Q: What does r2SCAN+rVV10 give for BiMgScSe4 (P2/m)?
A: The average volume per atom is 24.4 Å3/atom.

Task: estimate the r2SCAN meta-GGA result for Zr15ReO32 (P1).
Answer: average volume per atom 11.3 Å3/atom

Q: What does r2SCAN meta-GGA give for Ag18MnN6Se5O18 (P1)?
A: The average volume per atom is 14.7 Å3/atom.

Task: estimate the r2SCANh result for monoclinic SrBiO3.
Answer: average volume per atom 15.3 Å3/atom
In the lab, it shows a volume of 15.38 Å³/atom (diffraction).

Q: What does HSEsol give for Mg8Hg8Cd15ZnSe32 (P-4)?
A: The average volume per atom is 27.4 Å3/atom.

Task: estimate the r2SCAN meta-GGA result for Dy2Rh2In (Immm).
Answer: average volume per atom 21.0 Å3/atom

Task: estimate the r2SCAN meta-GGA result for MnZn2 (I41/amd).
Answer: average volume per atom 13.9 Å3/atom

Q: What does r2SCAN meta-GGA give for anti-Th3P4-type La4Bi3?
A: The average volume per atom is 34.9 Å3/atom.

Q: What does r2SCAN meta-GGA give for Zr4Cu3As8 (P-42m)?
A: The average volume per atom is 17.8 Å3/atom.

Q: What does r2SCAN meta-GGA give for Pd2Cu5Al (Pbam)?
A: The average volume per atom is 12.6 Å3/atom.

Q: What does r2SCAN meta-GGA give for SrV3O9 (C2221)?
A: The average volume per atom is 17.0 Å3/atom.

Q: What does r2SCAN+rVV10 give for Sc5GeAs2 (Pnma)?
A: The average volume per atom is 19.9 Å3/atom.

Q: What does r2SCAN meta-GGA give for Lu2Ni2GaGe3 (Amm2)?
A: The average volume per atom is 16.9 Å3/atom.

Q: What does r2SCAN meta-GGA give for CaRh (Cmcm)?
A: The average volume per atom is 20.5 Å3/atom.

Q: What does HSE06 hybrid DFT give for ordered CaSn1.875Ge0.125O5 (Cm)?
A: The average volume per atom is 14.0 Å3/atom.

Q: What does r2SCAN+rVV10 give for Bi7CoSb24S48 (P1)?
A: The average volume per atom is 24.9 Å3/atom.

Q: What does r2SCAN+U give for CuTaO3 (R-3)?
A: The average volume per atom is 11.7 Å3/atom.

Task: estimate the r2SCAN meta-GGA result for ordered Mg0.5Zn0.5SiSb2 (I-4).
Answer: average volume per atom 28.8 Å3/atom

Q: What does r2SCAN+U give for Na2Zn11Mo12O48 (P1)?
A: The average volume per atom is 14.4 Å3/atom.

Task: estimate the r2SCAN meta-GGA result for FePd23Sb12Te12 (R3).
Answer: average volume per atom 21.2 Å3/atom

Q: What does r2SCAN meta-GGA give for CuMg2InS4 (Pmn21)?
A: The average volume per atom is 21.9 Å3/atom.

Q: What does r2SCAN meta-GGA give for Ti2FeRu4RhB2 (P4/mbm)?
A: The average volume per atom is 12.4 Å3/atom.

Task: estimate the r2SCAN+rVV10 result for SmCrB4 (Pbam).
Answer: average volume per atom 10.2 Å3/atom

Q: What does r2SCAN meta-GGA give for Ta3Co (Pm-3n)?
A: The average volume per atom is 16.2 Å3/atom.

Task: estimate the r2SCAN meta-GGA result for Sr3Ga2O6 (I4/mmm).
Answer: average volume per atom 13.6 Å3/atom

Task: estimate the r2SCAN meta-GGA result for ScCoAl (Cmcm).
Answer: average volume per atom 15.5 Å3/atom

Q: What does r2SCAN meta-GGA give for Zr2MnFe3 (R-3m)?
A: The average volume per atom is 15.1 Å3/atom.

Task: estimate the r2SCAN meta-GGA result for γ''-FeN (spin-paired calculation).
Answer: average volume per atom 9.2 Å3/atom
As measured, FeN (F-43m) has a volume of 9.99 Å³/atom (diffraction).

Q: What does r2SCAN meta-GGA give for Ba2Ni3N2 (Aea2)?
A: The average volume per atom is 19.3 Å3/atom.

Task: estimate the PBE0 result for SrMg2O3 (Immm).
Answer: average volume per atom 12.2 Å3/atom

Task: estimate the r2SCAN meta-GGA result for In5As3Se3 (Pmm2).
Answer: average volume per atom 29.7 Å3/atom

Q: What does r2SCAN+U+rVV10 give for Y5W2O12 (C2/m)?
A: The average volume per atom is 13.1 Å3/atom.